| Formula | Space group | System | observed | Method | Volume [Å³/atom] |
|---|---|---|---|---|---|
| Mg2 S1 Te1 | P-4m2 | - | - | r²SCAN | 27.7 |
| As4 Hg1 In4 Se1 | R3m | - | - | PBEsol | 28.4 |
| Ir7 Ti5 | P-3m1 | - | - | PBEsol | 15.5 |
| Al1 Ta1 Ti2 | P4/mmm | - | - | r²SCAN | 16.9 |
| Fe6 Pd1 Pt1 | Cm | - | - | EAM (force field) | 12.3 |
| Be1 Cd4 Mg1 Se6 | P3m1 | - | - | SevenNet-0 (machine-learned potential) | 27.3 |
| Ge6 Pb1 Si5 | P3m1 | under 1 GPa pressure | - | r²SCAN | 22.5 |
| PbTe | P63/mmc | +2% uniaxial strain along [0001] | unstrained PbTe (Fm-3m): volume 33.61 Å³/atom (298 K, diffraction) | SCAN | 34.8 |
| Au1 Cd1 Y2 | Fm-3m | - | - | rev-vdW-DF2 | 24.1 |
| Mn4IrRhSi2 | P-4m2 | - | - | PET-OMat-S (machine-learned potential) | 12.3 |
| Ge2 Se3 Sn4 Te3 | P2/m | - | - | PBEsol | 26.9 |
| O6 Pb2 Sc1 Ta1 | I4/m | under 6 GPa pressure | - | r²SCAN | 13.0 |
| Ag1 C4 Cu1 N6 | Amm2 | - | - | rev-vdW-DF2 | 13.8 |
| 3R delafossite YCuO2 | - | -2.4% (10-10) biaxial strain | - | PBEsol | 14.6 |
| La6CoSn2 | P-62m | -0.75% biaxial strain in the (0001) plane | - | HSE06 | 30.7 |
| Al3 Ga1 In1 P5 | R3m | - | - | GFN1-xTB (tight binding) | 22.6 |
| Ga3 In2 P5 | Imm2 | +0.8% (100) biaxial strain | - | r²SCAN+D4 | 22.3 |
| Hg1 Te3 Zn2 | P1 | +2.4% strain applied along the [001] axis | - | PBEsol | 27.0 |
| Nb3Al2Mo4 | P-3m1 | - | - | PET-MAD-S 1.6 (machine-learned potential) | 16.3 |
| hcp Ru | P63/mmc | +1.5% uniaxial strain along [11-20] | unstrained Ru (P63/mmc): volume 13.57 Å³/atom (diffraction) | SevenNet-0 (machine-learned potential) | 14.0 |
| In1 Te1 | Fm-3m | +2.4% strain applied along the [111] axis | unstrained In1 Te1 (Fm-3m): volume 29.22 Å³/atom (diffraction) | r²SCAN-L | 30.9 |
| Cd6 S2 Se3 Te1 | Pm | -1.6% strain applied along the [001] axis | - | PBEsol | 27.8 |
| Pb7 S3 Se3 Te1 | R3m | -1% (0001) biaxial strain | - | SevenNet-0 (machine-learned potential) | 29.2 |
| Mo1 Pd3 | R-3m | - | - | MACE-MPA-0 (machine-learned potential) | 15.4 |
| Nb2CrFe3 | P63/mmc | +2.4% uniaxial strain along [0001] | - | PET-OMat-S (machine-learned potential) | 13.3 |
| Cu1 Pt1 | Pmma | - | - | PBEsol | 13.3 |
| Ba3 Ir1 O6 | C2/m | -2.4% (010) biaxial strain | - | MACE-MPA-0 (machine-learned potential) | 17.1 |
| Ga1 Li2 Rh1 | F-43m | - | volume 13.72 Å³/atom (diffraction) | r²SCAN | 13.2 |
| As4 Ga8 P1 Sb3 | R3m | - | - | PET-MAD-S 1.6 (machine-learned potential) | 24.7 |
| In1 Lu1 Se2 | R-3m | - | - | PBEsol | 26.2 |
| Hf1 S4 Se2 Ti2 | Cm | under 8 GPa pressure | - | rev-vdW-DF2 | 18.1 |
| Al2 As5 In4 N1 | P3m1 | -1% (0001) biaxial strain | - | r²SCAN | 23.9 |